DFT results

formula; space group; case; theory; remark; result; experiment
Cd3Zn3TeS2Se3; P31m; -; LDA; -; hole conductivity effective mass (directional harmonic mean) 0.261 m_e; -
Ta3SbN4O4; Cm; -; LDA+U; -; cell volume per atom 13.4 Å³ per atom; -
ordered Si0.5Ge0.5; Cm; -; GFN1-xTB (tight binding); -; relative energy E_rel (reference: I212121 ordering) 4.122 meV/atom; -
orthorhombic lanthanum indate; Pnma; uniaxial strain ∥ [010]: +1.5%; HSE06@PBE; -; calculated Eg (direct) 3.989 eV; -
CSi2; Imm2; -; r2SCAN; -; E_form 0.06 eV atom⁻¹; -
ordered Ge0.25Si0.75; R3m; +1.5% (0001) biaxial strain; PBE; without LO-TO splitting; ω_max(Γ) 468 cm⁻¹; Ge0.25Si0.75 (diamond-type random alloy, Fd-3m): highest zone-centre phonon 502 cm⁻¹ (film, 300 K, Raman scattering)
MgZn2O3; Imm2; -0.8% (001) biaxial strain; PET-OMAD-S (machine-learned potential); -; cell volume per atom 11.8 Å³ per atom; -
IrAg; P-6m2; -; r2SCAN; -; electronic density of states near the Fermi level (within about 0.2 eV) 1.136 states/eV per atom; -
PtNi3Si4; Pm; +0.5% (001) biaxial strain; LDA; -; calculated E_gap 0.00 eV; -
TiCr2NbO8; Cmmm; at 4 GPa; revPBE; -; net magnetization 0.42 μ_B/atom; -
SnS; F-43m; -; PBEsol; -; cell volume per atom 33.0 Å³ per atom; SnS (Pnma): volume 24.19 Å³/atom (diffraction)
Sn4PbSi3; Pmm2; using the Sn4GeSi3 cell parameters; PW91; -; electronic density of states near the Fermi level (within about 0.2 eV) 0.095 states/eV per atom; -
ordered Al0.75In0.25P; P-43m; -0.5% (001) biaxial strain; GFN1-xTB (tight binding); -; "strain-induced change in total energy 0.319 meV/atom; mean in-plane stress σ∥ (positive = tensile) -0.456 GPa"; -
wurtzite gallium phosphide; P63mc; under +5.4% shear between [0001] and [11-20]; r2SCAN; -; "lowest zone-center optical phonon frequency (negative if imaginary) 81.51 cm⁻¹; relative permittivity εr (electronic contribution, averaged over directions) 9.251; long-wavelength refractive index n∞ averaged over polarisation directions 3.042"; unstrained GaP (F-43m): electronic permittivity 9.08, refractive index 3.31
SbVS4; P-6m2; -; r²SCAN+rVV10; doubtful: it includes the strain energy of another functional's geometry; E_form -0.44 eV atom⁻¹; -
SbBN2; Amm2; using the AlBN2 cell parameters; rev-vdW-DF2; -; "electronic density of states near the Fermi level (within about 0.2 eV) 0.516 states/eV per atom; avg. Fermi velocity vF 4.754 10⁵ m/s"; -